Calculations on Nb<sub>11</sub>Ta (space group Cmmm) with PET-OMat-S (machine-learned potential) (remark: without LO-TO splitting) yield a maximum zone-center phonon frequency (no LO-TO splitting) of 213 cm-1.
With DFT-HSE06, we obtain for La8W2Te4SeS (space group C2/m) a calculated electronic band gap of 0.0 eV.
Calculations on Sr<sub>2</sub>IrPtGa<sub>4</sub> (space group Amm2) ((001) in-plane biaxial strain of +1.5%) with DFT-HSE06 yield a calculated electronic band gap of 0.0 eV.
With DD-r2SCANH, we obtain for Ca<sub>2</sub>BiNbO<sub>6</sub> (space group C2/m) a calculated minimum direct band gap of 3.521 eV.
Calculations on Fe<sub>12</sub>Al<sub>3</sub>Ga (space group Imm2) (moments aligned ferromagnetically) with HLE17 yield an electronic density of states near the Fermi level (within about 0.4 eV) of 0.677 states/eV per atom, an electron spin polarization in an energy window around E<sub>F</sub> of -53.21 % and a largest on-site spin moment of 2.507 μB.
Calculations on Pt<sub>3</sub>Ni<sub>2</sub>Al (space group Cmmm) with SevenNet-0 (machine-learned potential) (remark: without LO-TO splitting) yield a maximum zone-center phonon frequency (no LO-TO splitting) of 328 cm-1.
Calculations on Sn5S2Se8 (space group C2/m) with rev-vdW-DF2 yield a ΔE<sub>f</sub> of -0.4 eV per atom.
With PBEsol+DMFT, we obtain for Mg<sub>4</sub>ZrTaFe<sub>2</sub>Rh<sub>8</sub> (space group I4/mmm) a long-time d-shell moment in the paramagnet (maximum over sites) of 2.983 μB and a largest instantaneous d-electron local moment of 3.104 μB.
Calculations on CuPdNi2Al2 (space group Amm2) with DFT-r2SCAN yield an electronic density of states near the Fermi level (within about 0.2 eV) of 0.447 states/eV per atom.
With MACE-MPA-0 (machine-learned potential), we obtain for Ba<sub>2</sub>In<sub>2</sub>P<sub>2</sub>O (space group I4/mmm) (remark: without LO-TO splitting) a maximum zone-center phonon frequency (no LO-TO splitting) of 246 cm-1.
With SevenNet-0 (machine-learned potential), we obtain for Fe<sub>3</sub>In (space group P6<sub>3</sub>/mmc) a cell volume per atom of 14 A^3/atom.
Calculations on FeTlAl (space group I4mm) with PET-OMat-S (machine-learned potential) yield a bulk modulus of 65 GPa.
With SevenNet-0+D3(BJ) (machine-learned potential), we obtain for Ti2SnSiO8 (space group Imm2) a cell volume per atom of 10 A^3/atom.
With optB88-vdW, we obtain for Hf<sub>3</sub>S<sub>4</sub>Te<sub>2</sub> (space group C2/m) a calculated electronic band gap of 0.0 eV.
Calculations on PbCO<sub>3</sub> (space group Pmmn) with DFT (LDA) yield an electron band mass of 1.36 m₀.
With GLLB-SC, we obtain for HfS<sub>3</sub> (space group P2<sub>1</sub>/m) (-1.5% [100] uniaxial strain) a calculated minimum direct band gap of 2.091 eV. Measurements on HfS3 (monoclinic ZrSe3-type, P21/m) find a smallest direct gap of 2.3 eV (nanostructure, UV-vis-NIR absorption).